First-principles data

CuAu-ordered Ga₀.₅Al₀.₅As, +3% axial strain in the [100] direction
functional: GFN1-xTB (tight binding)
V/N: 23.1 Å^3/atom

ordered In₀.₅Al₀.₅As₀.₅Sb₀.₅ [R3m]
functional: DFT (r2SCAN)
V/N: 28.9 Å^3/atom

AlCl₃ [C2/m], -0.5% axial strain in the [010] direction
functional: PBEsol+D3
V/N: 20.8 Å^3/atom
measured: unstrained AlCl3 (C2/m): volume 22.09 Å³/atom (diffraction)

CoNi₃Si₈ [Cmmm], +1% axial strain in the [001] direction
functional: GFN1-xTB (tight binding)
V/N: 14.6 Å^3/atom

CaCoNiAs₂ [I4̄m2]
functional: MACE-MPA-0 (machine-learned potential)
V/N: 16.6 Å^3/atom

CoNiAu₂Sn₄ [C2/m]
functional: DFT (PBEsol)
V/N: 19.1 Å^3/atom

V₃CB₂ [Amm2]
functional: PET-OMAD-S (machine-learned potential)
V/N: 9.5 Å^3/atom

chalcopyrite LiInTe₂ [I4̄2d], +4.5% (001) biaxial strain
functional: DFT (PBE)
V/N: 35.1 Å^3/atom

Ca₂GdGaAs₃ [Pnma]
functional: PBE+U
V/N: 25.1 Å^3/atom

rock-salt BN
functional: DFT (PBEsol)
V/N: 5.3 Å^3/atom
measured: BN (F-43m): volume 5.91 Å³/atom (diffraction)

Ti₃CoSi₄ [Pmmm], at 16 GPa
functional: DFT (PBE)
V/N: 12.5 Å^3/atom

PdAl₂ [Fm3̄m]
functional: PW91
V/N: 17.5 Å^3/atom

litharge (PbO), -0.5% (001) biaxial strain
functional: rev-vdW-DF2
V/N: 20.4 Å^3/atom
measured: unstrained PbO (P4/nmm): volume 19.84 Å³/atom (diffraction)

ordered Si₁.₅Sn₀.₅C [P3m1]
functional: DFT (PBE)
V/N: 16.0 Å^3/atom

Pd₃Al₇ [Im3̄m]
functional: PET-OMat-S (machine-learned potential)
V/N: 16.9 Å^3/atom

Co2Pd3Si10 [I4/mmm], +1.6% biaxial strain in the (001) plane
functional: DFT (r2SCAN)
V/N: 14.5 Å^3/atom

Zr2SiC3 [Cm]
functional: DFT (PBEsol)
V/N: 12.0 Å^3/atom

La2TiNiO6 [Fm-3m]
functional: MACE-MPA-0 (machine-learned potential)
V/N: 12.2 Å^3/atom

Ge3N4 [P31c], +1.5% biaxial strain in the (0001) plane
functional: PET-MAD-S 1.6 (machine-learned potential)
V/N: 12.6 Å^3/atom

BaPbSn₂O₆ [Amm2], -1.5% (100) biaxial strain
functional: PET-OMat-S (machine-learned potential)
V/N: 14.2 Å^3/atom

HgTe [F-43m]
functional: MACE-MPA-0 (machine-learned potential)
V/N: 37.1 Å^3/atom
measured: volume 33.70 Å³/atom (diffraction)

ordered GeS₀.₅Se₁.₅ [C2], +2.4% (001) biaxial strain
functional: SevenNet-0 (machine-learned potential)
V/N: 29.0 Å^3/atom

YSc₂AlN₄ [I4/mmm]
functional: revPBE
V/N: 11.9 Å^3/atom

Hf₃Nb₃C₂N₄ [C2/m], C2/m atomic arrangement with 50% mixed pairs
functional: optB88-vdW
V/N: 11.5 Å^3/atom